Within DFT-r2SCAN, a molybdenum-on-zinc substitution in sphalerite ZnTe (1/16 substitution) is found to have a ΔE_sub of 3.61 eV.

Within r²SCAN+D3(BJ)-ATM, a copper-on-mercury substitution (site 3 of 3) in Hg3Zn3SeTe5 (Pm, no. 6) (1/6 substitution) is found to have a calculated maximum bandgap in the neighbourhood of the Fermi energy of 0.340 eV and a calculated HOMO-LUMO energy gap ΔEHL of 0.000 eV.

Ba3Sr2Pd (Immm, no. 71) was studied in DFT-PBEsol, where its electronic density of states near the Fermi level (within about 0.2 eV) equals 0.946 states/eV per atom.

The (010) surface of Cu2GeSe2Te (Imm2) (11.9 Å film) was studied in DFT-HSE06 (remark: doubtful: this k-mesh is coarse for a metal), where its conduction band minimum below the vacuum level equals 4.36 eV.

A lead-on-magnesium substitution in MgSc3Au2 (Pmc21, no. 26) (1/4 substitution) was studied in DFT-PBEsol, where its electronic density of states near the Fermi level (within about 0.4 eV) equals 0.708 states/eV per atom.

Pt5PdZn4 (P4/mmm, no. 123) was studied in PET-OMat-S (machine-learned potential), where its elastic constant C44 equals 74.89 GPa, its νH equals 0.346, its vL (polycrystal) equals 4.131 km s⁻¹, its aggregate shear-wave velocity VS equals 2.005 km s⁻¹ and its Debye temperature from elastic constants equals 273.2 K.

the InGaAsSb(0 1 0) surface (Cm, no. 8) (slab thickness = 10.8 Å) was studied in DFT-PBEsol, where its conduction band minimum below the vacuum level equals 4.11 eV.

A bismuth-on-titanium substitution in TiAu4 (C2/m, no. 12) (1/6 substitution) was studied in MACE-MPA-0 (machine-learned potential), where its ΔE_sub equals 1.87 eV.

Within B1WC, Se substituting for Si in MgCu2SiS4 (Pmn21) (1 in 4) is found to have a calculated maximum bandgap in the neighbourhood of the Fermi energy of 1.805 eV and a calculated HOMO-LUMO energy gap ΔEHL of 1.805 eV. Experiment gives undoped MgCu2SiS4 (Pmn21) a band gap of 3.2 eV (powder, UV/Vis/NIR diffuse reflectance).

Sr2Ag4Te3S (Amm2, no. 38) was studied in DFT-r2SCAN, where its V/N equals 26.7 Å³/atom.

A vanadium-on-rhenium substitution in double perovskite Ba2CaReO6 (I4/m, no. 87) (1/4 substitution) was studied in DFT-PBEsol, where its electronic density of states near the Fermi level (within about 0.4 eV) equals 0.338 states/eV per atom.

the ZnBi2F8(0 1 0) surface (C2/m, no. 12) (slab thickness = 3.7 Å) was studied in DFT-PBEsol, where its ionization potential (IP) equals 7.54 eV.

A neutral aluminum vacancy (site 3 of 3) in Rh4PtAl5 (P4/mmm, no. 123) (40-atom host supercell) was studied in BLYP, where its electronic density of states near the Fermi level (within about 0.4 eV) equals 0.297 states/eV per atom.

Within DFT-r2SCAN, the Mg8Pt2Ni(1 1 0) surface (C2/m, no. 12) (slab thickness = 8.5 Å) is found to have an electronic density of states near the Fermi level (within about 0.2 eV) of 0.401 states/eV per atom.

Within DFT-PBEsol, Mg2Cd2ZnS5 (Cm, no. 8) is found to have an effective mass of electrons of 0.19 mₑ.

the Ca3Au9Sn2(0 1 0) surface (C2/m, no. 12) (slab thickness = 10.4 Å) was studied in DFT-r2SCAN, where its workfunction equals 4.55 eV.

Within DFT-PBEsol, a neutral phosphorus antisite on the tellurium site in UPTe (I4/mmm, no. 139) (30-atom host supercell, chemical potentials taken from the elemental phases) is found to have a ΔEf of 0.22 eV.

A neutral rubidium vacancy (site 2 of 2) in Rb4KI5 (Immm, no. 71) (30-atom host supercell) was studied in DFT-PBEsol (remark: doubtful), where its total magnetic moment per cell equals 0.322 μB and its highest spin moment of any atom equals 0.047 μB.

Within r²SCAN+D3(BJ), a neutral Au vacancy in AuCuSi (F-43m) (24-atom cell, from the pure elements) (remark: doubtful: the cell's symmetry or starting geometry may have kept it from a lower structure) is found to have a ΔEf of 1.53 eV.

Within PBEsol+DMFT, FeCo3Si4 (R3, no. 146) is found to have a largest long-lived d-shell local moment in the paramagnetic state of 0.348 μB and a largest instantaneous d-shell moment m_inst of 1.625 μB.

Within HSEsol, SiTe (C2, no. 5) is found to have a calculated band gap of 0.77 eV. In the lab, SiTe (amorphous) shows an optical gap of 1.24 eV (mobility edge to mobility edge transition, pump-probe reflectivity).

Zr2CrZn (P4/mmm) was studied in DFT-PBEsol, where its wavenumber of the lowest-lying optical phonon at the Brillouin zone centre (negative if imaginary) equals 114.7 cm⁻¹.

InGaSeS (Ima2, no. 46) was studied in SCAN+rVV10 (remark: doubtful: it includes the strain energy of another functional's geometry), where its formation energy from the elements equals -0.58 eV/atom.

Within HSE12, the Ta9Nb2(1 0 0) surface (C2/m, no. 12) (slab thickness = 7.7 Å) is found to have an electronic density of states near the Fermi level (within about 0.2 eV) of 0.763 states/eV per atom.